DFT results

| crystal | functional | P-wave velocity [km s⁻¹] | transverse sound velocity vt [km s⁻¹] | Debye temperature θD [K] | measured |
|---|---|---|---|---|---|
| antiperovskite MgNi3C | optB86b-vdW | 6.32 | 2.95 | 432 | Debye temperature = 284 K (calorimetric, T³ term of the low-temperature heat capacity) |